{"compound": "Ru7Co3 intermetallic", "space_group": "#187", "method": "PET-OMat-S (machine-learned potential)", "remark": "without LO-TO splitting", "top optical phonon [cm⁻¹]": 265}
{"compound": "ordered PbZnS0.5Se1.5", "space_group": "#8", "method": "MACE-MPA-0 (machine-learned potential)", "remark": "without LO-TO splitting", "top optical phonon [cm⁻¹]": 234}
{"compound": "LiMnAu4Zn2", "space_group": "P4/mmm", "method": "PET-OMat-S (machine-learned potential)", "remark": "not the ground state; without LO-TO splitting", "top optical phonon [cm⁻¹]": 332}
{"compound": "MoO3 (molybdenum oxide)", "space_group": "#191", "experimental value": "MoO3 (orthorhombic alpha, Pnma): highest zone-centre phonon 994 cm⁻¹ (powder, micro-Raman)", "method": "r2SCAN", "remark": "without LO-TO splitting", "top optical phonon [cm⁻¹]": 805}
{"compound": "Zr4IrPdP2 (zirconium iridium palladium phosphide)", "space_group": "#6", "method": "PET-OMat-S (machine-learned potential)", "remark": "without LO-TO splitting", "top optical phonon [cm⁻¹]": 310}
{"compound": "Ba2PtAl", "space_group": "R3m", "method": "MACE-MPA-0 (machine-learned potential)", "remark": "without LO-TO splitting", "top optical phonon [cm⁻¹]": 240}
{"compound": "Li3MgV2Pd18 intermetallic", "space_group": "#107", "method": "SevenNet-0 (machine-learned potential)", "remark": "without LO-TO splitting", "top optical phonon [cm⁻¹]": 311}
{"compound": "La6BiSe8", "space_group": "Fm-3m", "method": "r2SCAN", "remark": "without LO-TO splitting", "top optical phonon [cm⁻¹]": 178}
{"compound": "Ag3Cd2AsO6", "space_group": "C2/m", "method": "PBEsol", "remark": "without LO-TO splitting", "top optical phonon [cm⁻¹]": 654}
{"compound": "Lu2Pd3ZnSi4 (lutetium palladium zinc silicide)", "space_group": "#115", "method": "MACE-MPA-0 (machine-learned potential)", "remark": "without LO-TO splitting", "top optical phonon [cm⁻¹]": 362}
{"compound": "ScTi3Bi2P2 (scandium titanium bismuth phosphide)", "space_group": "#156", "method": "PBEsol", "remark": "without LO-TO splitting", "top optical phonon [cm⁻¹]": 419}
{"compound": "Zn2HfZrN4", "space_group": "P2/m", "method": "r2SCAN", "remark": "without LO-TO splitting", "top optical phonon [cm⁻¹]": 653}
{"compound": "Y2Pt5Si2 (yttrium platinum silicide)", "space_group": "#123", "method": "PET-OMat-S (machine-learned potential)", "remark": "without LO-TO splitting", "top optical phonon [cm⁻¹]": 444}
{"compound": "BaMnSb2O8", "space_group": "#12", "method": "MACE-MPA-0 (machine-learned potential)", "remark": "without LO-TO splitting", "top optical phonon [cm⁻¹]": 770}
{"compound": "YIrFeB2 (yttrium iridium iron boride)", "space_group": "#119", "method": "HSE06", "remark": "without LO-TO splitting", "top optical phonon [cm⁻¹]": 718}
{"compound": "FeCo4Ni2Pd intermetallic", "space_group": "#6", "method": "EAM (force field)", "remark": "without LO-TO splitting", "top optical phonon [cm⁻¹]": 305}
{"compound": "CuPt-ordered GaP0.5As0.5", "system": "under 1 GPa", "method": "r2SCAN", "remark": "without LO-TO splitting", "top optical phonon [cm⁻¹]": 362}
{"compound": "C5H10N2O6", "space_group": "P21", "method": "CHGNet 0.3.0+D3(BJ) (machine-learned potential)", "remark": "doubtful: it relaxed to a cell whose proportions differ from the given one's by over 8%; without LO-TO splitting", "top optical phonon [cm⁻¹]": 3480}
{"compound": "YPtSn", "space_group": "F-43m", "method": "PBEsol", "remark": "without LO-TO splitting", "top optical phonon [cm⁻¹]": 175}
{"compound": "C9H9ClO3", "space_group": "P21", "system": "at 1.5 GPa", "method": "rVV10", "remark": "without LO-TO splitting", "top optical phonon [cm⁻¹]": 3162}
{"compound": "RbKSnCl6 (rubidium potassium tin chloride)", "space_group": "#82", "method": "PET-OMAD-S+D3(BJ) (machine-learned potential)", "remark": "without LO-TO splitting", "top optical phonon [cm⁻¹]": 312}
{"compound": "HfTiCSi", "space_group": "#160", "method": "SevenNet-l3i5 (machine-learned potential)", "remark": "without LO-TO splitting", "top optical phonon [cm⁻¹]": 569}
{"compound": "ScRuZn5 intermetallic", "space_group": "#123", "method": "PBEsol", "remark": "without LO-TO splitting", "top optical phonon [cm⁻¹]": 272}
{"compound": "Li2MgC2O6", "space_group": "#148", "method": "MACE-MPA-0 (machine-learned potential)", "remark": "without LO-TO splitting", "top optical phonon [cm⁻¹]": 1380}
{"compound": "C6H7NO3", "space_group": "P21/m", "system": "at 6 GPa", "method": "r²SCAN+D3(BJ)", "remark": "without LO-TO splitting", "top optical phonon [cm⁻¹]": 3318}
{"compound": "ordered PbSnSe0.5S1.5", "space_group": "#65", "method": "MACE-MPA-0 (machine-learned potential)", "remark": "without LO-TO splitting", "top optical phonon [cm⁻¹]": 219}
{"compound": "AuBiAs (gold bismuth arsenide)", "space_group": "#198", "method": "HSE06", "remark": "without LO-TO splitting", "top optical phonon [cm⁻¹]": 180}
{"compound": "AgCu2BiSe4 (silver copper bismuth selenide)", "space_group": "#121", "method": "PBEsol", "remark": "without LO-TO splitting", "top optical phonon [cm⁻¹]": 206}
{"compound": "Mo5Mn3", "space_group": "P4/mmm", "method": "PET-OMat-S (machine-learned potential)", "remark": "without LO-TO splitting", "top optical phonon [cm⁻¹]": 229}
{"compound": "W3SnSe8 (tungsten tin selenide)", "space_group": "#187", "method": "GFN1-xTB (tight binding)", "remark": "doubtful: it relaxed to a cell whose proportions differ from the given one's by over 8%; without LO-TO splitting", "top optical phonon [cm⁻¹]": 301}
{"compound": "In2MnZnF6 (indium manganese zinc fluoride)", "space_group": "#225", "method": "PBEsol+U", "remark": "without LO-TO splitting", "top optical phonon [cm⁻¹]": 478}
{"compound": "Li4UO5", "space_group": "I4/m", "system": "+1.5% biaxial strain in the (001) plane", "method": "MACE-MPA-0 (machine-learned potential)", "remark": "without LO-TO splitting", "top optical phonon [cm⁻¹]": 689}